CoNiAl2 (space group P4/mmm), on the lattice of CoNiZn2 by DFT-HSE06 (remark: without LO-TO splitting) → highest zone-center phonon 380 cm-1
CrB-type YSi (space group Cmcm) by DFT (LDA) → volume 20.6 Å³/atom
MoN₂ (space group P-6m2), pressure: 16 GPa by DFT-r2SCAN → change in volume -4.241 %
SnSrSe₂ (space group R-3m) by mTASK → hole mass (harmonic mean over directions) 0.368 m_e
Co3Ni (space group Pm-3m), at 3 GPa by DFT-r2SCAN → density of states within about 0.2 eV of the Fermi level 0.757 states/eV per atom, mean Fermi velocity 3.773 10⁵ m/s, spin polarisation near the Fermi level -67.49 %, largest spin moment on one atom 1.957 μB
Ti₄CSb₂P (space group P-3m1) by DFT-HSE06 → volume 16.0 Å³/atom
ScSbS (space group P4/nmm) by WC → calculated band gap 0.00 eV
Si₂C₃ (space group I-4m2) by SCAN → volume 9.4 Å³/atom
pyrite-type MgSe₂ by DFT-r2SCAN (remark: without LO-TO splitting) → highest zone-center phonon 273 cm-1
TaLaCa₂O₆ (space group R-3), (0001) biaxial strain, ε = -1.6% by MACE-MPA-0 (machine-learned potential) → energy relative to the unstrained cell 6.693 meV/atom, mean in-plane stress, positive in tension -4.584 GPa
Ag₅H₄F (space group R-3m) by OFR2 → volume 10.9 Å³/atom
MgO, (110) biaxial strain, ε = +3.6% by PET-OMat-S (machine-learned potential) → energy relative to the unstrained cell 26.42 meV/atom, mean in-plane stress, positive in tension 11.55 GPa
Zn₂La₃Ba (space group P4mm) by PET-OMat-S (machine-learned potential) → formation energy -0.16 eV/atom
Ru₂LaGe₂ (space group I4/mmm) by PBEsol+DMFT → largest lasting moment of a d shell in the paramagnet 0.060 μB, largest instantaneous moment of a d shell 1.468 μB, mass enhancement of the quasiparticles 1.093
gamma''-Ni₃Nb (space group I4/mmm) by SG4 → volume 11.9 Å³/atom [experimental value: volume = 12.14 Å³/atom (diffraction)]
InRh₂Mg (space group Fm-3m) by r²SCAN+SOC → volume 15.6 Å³/atom